ScInAlGaN4 (space group No. 74), (010) biaxial strain, ε = +1.6% / GGA-PBEsol / lattice constant a: 6.235 Å / lattice constant b: 6.175 Å / lattice constant c: 8.817 Å / density: 6.115 g/cm³ / mean distance to the nearest neighbour: 2.149 Å / shortest distance from In to its first shell of neighbours: 2.293 Å
HfNF (space group No. 216) / r²SCAN / Poisson's ratio (Hill average): 0.320 / longitudinal speed of sound in a polycrystal: 5.894 km/s / transverse speed of sound in a polycrystal: 3.032 km/s / elastic Debye temperature: 452.2 K
titanium molybdenum carbide TiMo3C4 (space group No. 12), (001) biaxial strain, ε = +0.5% / GGA-PBEsol / density of states within about 0.2 eV of the Fermi level: 0.435 states/eV per atom / energy relative to the unstrained cell: 0.975 meV/atom / mean in-plane stress, positive in tension: 3.471 GPa
scandium yttrium aluminum oxide Sc2YAlO6 (space group No. 146) / GGA-PBE / calculated band gap: 4.37 eV
TiFeSb (space group F-43m) / GGA-PBEsol / density: 7.397 g/cm³ / mean distance to the nearest neighbour: 2.543 Å / lattice constant a: 5.872 Å / mean distance from the Fe site to its 8 nearest neighbours: 2.543 Å
MoSiC2 (space group No. 160) / PW91 / density of states within about 0.2 eV of the Fermi level: 0.399 states/eV per atom / mean Fermi velocity: 3.006 10⁵ m/s
ilmenite KSbO3, +6.75% shear deformation between [0001] and [11-20] / DFT-LDA / calculated smallest direct gap: 2.586 eV
hafnium cobalt platinum silicide Hf2CoPt3Si4 (space group No. 21) / GGA-PBEsol / density: 12.30 g/cm³ / mean distance to the nearest neighbour: 2.430 Å / lattice constant a: 5.470 Å / lattice constant b: 10.06 Å / lattice constant c: 5.465 Å / mean distance from the Pt site to its 4 nearest neighbours: 2.415 Å
molybdenum iridium germanide MoIrGe2 (space group No. 4), (001) biaxial strain, ε = -2.4% / r²SCAN / lattice constant a: 4.814 Å / lattice constant b: 4.725 Å / lattice constant c: 5.309 Å / density: 11.92 g/cm³ / mean distance to the nearest neighbour: 2.467 Å / shortest distance from Mo to its first shell of neighbours: 2.499 Å
Au2PbPSb (space group No. 38), uniaxial strain ε = +2.4% along [010] / GGA-PBEsol / lattice constant a: 11.89 Å / lattice constant b: 3.604 Å / lattice constant c: 11.97 Å / density: 9.761 g/cm³ / mean distance to the nearest neighbour: 2.487 Å / shortest distance from Sb to its first shell of neighbours: 2.497 Å
ZrSiC2 (space group No. 160) / r²SCAN / volume: 13.4 Å³ per atom
Ti4Rh5Ni intermetallic (space group No. 123) / r²SCAN / density of states within about 0.2 eV of the Fermi level: 0.849 states/eV per atom / spin polarisation near the Fermi level: -21.24 %
potassium lanthanum titanium oxide KLaTi2O6 (space group No. 225) / PET-MAD-S 1.6 (machine-learned potential) / volume: 11.8 Å³ per atom
cubic SrSnO3 (space group Pm-3m) / rigid-ion Morse (force field) / longitudinal speed of sound in a polycrystal: 6.671 km/s / transverse speed of sound in a polycrystal: 3.849 km/s / elastic Debye temperature: 534.9 K
lanthanum gold cobalt antimonide La2AuCoSb4 (space group No. 115), (001) biaxial strain, ε = -1.5% / DFT-LDA / volume: 23.8 Å³ per atom
molybdenum vanadium nitride MoVN2 (space group No. 25) / GGA-PBEsol / formation energy: -0.99 eV per atom
Hg2ZnTe3 (space group I-4m2) / GGA-PBEsol / density: 7.288 g/cm³ / mean distance to the nearest neighbour: 2.732 Å / lattice constant a: 4.491 Å / lattice constant c: 19.19 Å / mean distance from the Hg site to its 4 nearest neighbours: 2.809 Å
PtIn2 (space group Fm-3m), +2% biaxial strain in the (001) plane / PET-OMat-S (machine-learned potential) (remark: without LO-TO splitting) / highest zone-center phonon: 134 cm⁻¹
CoFe (space group P-6m2) / r²SCAN / bulk modulus: 307 GPa; vs measured: CoFe (Pm-3m): bulk modulus = 188 GPa (300 K)
CrBr3, sheet / DFT-LDA (remark: without LO-TO splitting) / highest zone-center phonon: 320 cm⁻¹
ordered Si0.5Sn0.5 (space group No. 119), P = 2 GPa / r²SCAN / change in volume: -2.654 %
PbZnSSe (space group No. 160) / rev-vdW-DF2 / hole mass (harmonic mean over directions): 0.635 m_e
titanium zirconium tantalum silicide TiZr2Ta5Si4 (space group No. 35), uniaxial strain ε = -3% along [010] / r²SCAN / volume: 16.4 Å³ per atom
niobium molybdenum arsenide NbMoAs2 (space group No. 25) / GGA-PBEsol / calculated band gap: 0.00 eV
Ge5Si3 (space group P3m1) / WC / calculated band gap: 0.24 eV
Ga2PCl (space group R-3m) / GGA-PBE / density of states within about 0.2 eV of the Fermi level: 0.337 states/eV per atom
molybdenum tungsten oxide Mo2WO9 (space group No. 164), P = 7.5 GPa / GGA-PBEsol / lattice constant a: 5.309 Å / lattice constant c: 6.501 Å / density: 5.438 g/cm³ / mean distance to the nearest neighbour: 1.875 Å / shortest distance from W to its first shell of neighbours: 1.882 Å / longest distance from W to its first shell of neighbours: 1.882 Å
ordered ZnS0.25Se0.75 (space group No. 8) / GGA-PBEsol / volume: 21.6 Å³ per atom
MnGa2Al intermetallic (space group No. 225) / PET-OMat-S (machine-learned potential) (remark: not the ground state) / elastic constant C11: -23.56 GPa / elastic constant C12: 78.27 GPa / elastic constant C44: -12.30 GPa
4H-SiC, initialized in the P63mc phase / PET-OMAD-S+D3(BJ) (machine-learned potential) / volume: 10.2 Å³ per atom; vs measured: SiC (24-layer polytype, R3m): volume = 10.37 Å³/atom (diffraction)
indium gallium oxide InGaO3 (space group No. 155) / HSEsol / calculated band gap: 2.90 eV; vs measured: InGaO3 (β-Ga2O3 type, C2/m): band gap = 3.3 eV (approximate)
titanium selenide TiSe2 (space group No. 225), P = 2 GPa / SevenNet-0 (machine-learned potential) / enthalpy relative to the P42/nmc structure: -0.440 meV/atom